First-principles data

intermetallic MoRu5 (space group Cmmm, orthorhombic), pressure: 6 GPa
functional: DFT (PBEsol)
reflectivity R(λ = 589 nm): 71.20 %
n(589 nm): 3.639
n(193 nm): 0.752

Ag2Mo2O7 (space group P-1), -1% biaxial strain in the (100) plane
functional: r2SCANh
calculated energy gap: 3.10 eV
experiment: unstrained Ag2Mo2O7 (P-1): band gap = 2.63 eV (diffuse reflectance)

SnSeTe (space group P1, triclinic), keeping the WSeTe lattice
functional: rev-vdW-DF2
average nearest-neighbor distance ⟨dNN⟩: 2.676 Å
avg. NN distance at the Sn site (8 neighbors): 3.075 Å

CrSe (chromium selenide) (space group P63/mmc, hexagonal)
functional: DFT (PBEsol)
average volume per atom: 17.1 Å³/atom
experiment: volume = 17.97 Å³/atom (diffraction)

intermetallic TiW2Mn (space group P4/nmm, tetragonal), +1.2% biaxial strain parallel to (001)
functional: LAK
reflectivity R(λ = 589 nm): 54.91 %
n(589 nm): 4.125
extinction coefficient k at 589 nm: 3.214
n(193 nm): 1.231
extinction coefficient k at 193 nm: 2.994

Cd3Hg2ZnTe6 (cadmium mercury zinc telluride) (space group P3m1, trigonal)
functional: r2SCAN meta-GGA
average volume per atom: 34.3 Å³/atom

Na2SnH5F (space group I4mm)
functional: r2SCAN meta-GGA
calculated energy gap: 0.79 eV

C23H11F5O2S2 (space group P-1, triclinic), pressure: 2 GPa
functional: PET-OMat-S+D3(BJ) (machine-learned potential)
frequency of the lowest Γ-point optical mode (negative values denote imaginary frequencies): 32.12 cm⁻¹

intermetallic BaAu2Al2 (space group I4/mmm, tetragonal), pressure: 0.5 GPa
functional: optB86b-vdW
DOS near EF (about ±0.2 eV): 0.680 states/eV per atom
H − H(P4/nmm): 64.02 meV per atom

Ag2UO4 (silver uranium oxide) (space group I4/mmm, tetragonal)
functional: DFT (PBEsol)
incompressibility: 112 GPa

C3Si3N8 (space group P-6, hexagonal)
functional: DFT (PBEsol)
hole effective mass mh* harmonically averaged over directions: 1.207 m0
Voigt–Reuss–Hill shear modulus: 162.5 GPa
Hill-averaged Young's modulus: 406.9 GPa
C11: 539.0 GPa
C12: 220.3 GPa

B19 MoRh
functional: r2SCAN meta-GGA
average volume per atom: 14.5 Å³/atom

MgTiO3 (magnesium titanium oxide) (space group P4mm, tetragonal)
functional: HSE06 hybrid DFT
calculated lowest direct band-gap energy E_dir: 4.979 eV
experiment: MgTiO3 (R-3): band gap = 3.7 eV (298 K)

SeO2Cl2 (space group Fdd2), at 4 GPa
functional: r2SCAN+D3(BJ)
remark: doubtful
hole effective mass mh* harmonically averaged over directions: 2.633 m0

HgPb3Se2Te2 (space group R3m, rhombohedral)
functional: GFN1-xTB (tight binding)
average volume per atom: 27.2 Å³/atom

intermetallic Fe3Ni2 (space group P4/mmm, tetragonal)
functional: MACE-MPA-0 (machine-learned potential)
ΔHf: -0.02 eV/atom

intermetallic AuPd4 (space group R-3m, rhombohedral)
functional: EAM (force field)
frequency of the lowest Γ-point optical mode (negative values denote imaginary frequencies): 42.02 cm⁻¹

C6H6BFO2 (space group P21/c, monoclinic), +1% biaxial strain parallel to (010)
functional: GW (G₀W₀@PBE)
calculated lowest direct band-gap energy E_dir: 6.440 eV

HgI (mercury iodide) (space group I4/mmm, tetragonal)
functional: vdW-DF-cx
remark: doubtful: it relaxed to a cell whose proportions differ from the given one's by over 8%
calculated lowest direct band-gap energy E_dir: 1.548 eV

In3Al2As2Sb3 (space group Cm, monoclinic), -1% biaxial strain parallel to (001)
functional: DFT (PBEsol)
energy difference ΔE with respect to the unstrained lattice: 1.625 meV per atom
average in-plane stress (tensile positive): -0.878 GPa

intermetallic Fe4PtPd (space group F-43m, cubic), +2% strain along the [001] axis, no transverse cell relaxation
functional: DFT (PBEsol)
average nearest-neighbor distance ⟨dNN⟩: 2.487 Å
shortest bond length from Pt to its first coordination sphere: 2.763 Å
maximum first-shell Pt–neighbour separation r_max: 2.900 Å

TaRuGe (space group P-6m2)
functional: revTPSS
ΔHf: -0.44 eV/atom

ordered Hf0.75Zr0.25N (space group Pm-3m, cubic)
functional: DFT (PBEsol)
Poisson's ratio (Voigt–Reuss–Hill average): 0.252
vL (polycrystal): 6.449 km s⁻¹
transverse wave speed cT in a polycrystalline solid: 3.712 km s⁻¹
θD^el: 544.8 K

LaZrN2 (lanthanum zirconium nitride) (space group R-3m, rhombohedral), +2.25% biaxial strain parallel to (0001)
functional: DFT (PBEsol)
average volume per atom: 14.7 Å³/atom